Calculated properties

compound; symmetry; case; expt.; theory; remark; result
tetragonal CsRbH2I4; I422, no. 97; -; -; HSE06; -; "single-crystal elastic constant C33 10.27 GPa; single-crystal elastic constant C44 3.21 GPa; Poisson's ratio νH in the Hill approximation 0.288; polycrystalline longitudinal elastic wave velocity vl 1.889 km/s; vt (polycrystal) 1.030 km/s; Debye temperature ΘD from the average sound velocity 98.43 K"
hexagonal W2Nb3C5; P-6m2, no. 187; using the W2Mo3C5 cell parameters; -; PBEsol; -; bulk resistivity at room temperature 24.8 uOhm cm
rhombohedral NaScTiPbO6; R3, no. 146; -; -; r²SCAN; -; εs 20.4
trigonal MgBeZnSe3; P3m1, no. 156; sheared by +1.2% between the [1-100] and [0001] axes; -; PBEsol; without LO-TO splitting; highest optical phonon frequency at Γ 516 1/cm
cubic LiTaIrAl; F-43m, no. 216; -; -; HSE06; -; electron effective mass m* 0.35 mₑ
Y3Ni2Au; P4/mmm; -; -; PBEsol+DMFT; -; "max. long-lived d moment (PM state) 0.063 μB; largest instantaneous d-shell moment m_inst 1.008 μB; QP mass enhancement 1.133"
Ag3PS4; Pmn21; +0.5% biaxial strain in the (001) plane; unstrained Ag3PS4 (Pmn21): volume 21.32 Å³/atom (diffraction); r²SCAN; -; cell volume per atom 21.5 Å3/atom
monoclinic La6AsP3Se2; C2, no. 5; +0.8% (100) biaxial strain; -; HISS+SOC; -; cell volume per atom 28.3 Å3/atom